{"compound": "Mn3FeCo4P4", "space_group": "Pm", "method": "GGA-PBE", "calculated Eg [eV]": 0.0}
{"compound": "HfTi2Nb3C3N3", "space_group": "Cm", "method": "GGA-PBEsol", "remark": "doubtful: the cell and its end members may not have kept one structure", "formation energy referenced to the C2/m phases of HfTi2Nb3N6 and HfTi2Nb3C6 [meV/atom]": -50.71}
{"compound": "Cd3HgZnSe5", "space_group": "Cm", "method": "GGA-PBEsol", "remark": "doubtful: the gap is so narrow that the bands may be inverted", "mh* (harmonic average over directions) [mₑ]": 0.074}
{"compound": "stishovite (SiO2)", "space_group": "P42/mnm", "system": "(100) surface, 10.6 Å film", "method": "optB88-vdW", "ionization potential (IP) [eV]": 8.8, "expt.": "SiO2 (amorphous): ionisation energy 9.4 eV"}
{"compound": "sillimanite (Al2SiO5)", "space_group": "Pnma", "system": "neutral interstitial He, 32-atom cell, from the pure elements", "method": "r²SCAN", "formation energy E_f [eV]": 1.0}
{"compound": "MgZn2S2Se", "space_group": "P3m1", "system": "neutral S vacancy (next to 4 Zn), 24-atom cell, from the pure elements", "method": "SevenNet-0 (machine-learned potential)", "formation energy E_f [eV]": 3.7}
{"compound": "GeBi4Te7", "space_group": "P-3m1", "system": "Sb substituting for Te (site 2 of 4), 1 in 21", "method": "optB88-vdW", "calculated largest eigenvalue gap in the neighborhood of the Fermi level [eV]": 0.473, "calculated occupied-unoccupied gap [eV]": 0.000, "expt.": "undoped GeBi4Te7 (P-3m1): band gap 0.21 eV (powder, temperature dependence of resistivity in the intrinsic region)"}
{"compound": "IrCo", "space_group": "R-3m", "system": "(11-20) slab, 6.5 Å film", "method": "MACE-MPA-0 (machine-learned potential)", "surface energy per unit area [J/m²]": 2.5}